First-principles data

Compound & Space group & System & Theory & Result & measured \\
\hline
CCTO (CaCu$_3$Ti$_4$O$_{12}$) & - & under biaxial strain of +1.5% in the (111) plane & PET-OMat-S (machine-learned potential) & mean atomic volume 10.5 Å³/atom & unstrained CaCu3Ti4O12 (Im-3): volume 10.01 Å³/atom (diffraction) \\
Ni$_2$Ge & P6$_3$/mmc & external pressure of 4.5 GPa & DFT-r2SCAN & near-Fermi-level density of states (DOS, window half-width ≈ 0.2 eV) 0.571 states/eV per atom & - \\